{"formula": "Li₂AuGe", "sg": "F4̄3m, no. 216", "xc": "PET-OMat-S (machine-learned potential)", "V/N [A^3/atom]": 15.3, "experiment": "volume 14.68 Å³/atom (diffraction)"}
{"formula": "GaAl2N3", "sg": "P3m1", "xc": "PET-OMAD-S+D3(BJ) (machine-learned potential)", "V/N [A^3/atom]": 10.6}
{"formula": "strontium disilicide (SrSi₂)", "sg": "R3̄m, no. 166", "xc": "DFT-PBEsol", "V/N [A^3/atom]": 24.3, "experiment": "SrSi2 (P4332): volume 23.26 Å³/atom (diffraction)"}
{"formula": "rock-salt cesium fluoride", "sg": "Fm3̄m, no. 225", "case": "at 2 GPa", "xc": "DFT-PBE", "V/N [A^3/atom]": 26.3, "experiment": "CsF (Fm-3m) at ambient pressure: volume 27.11 Å³/atom (diffraction)"}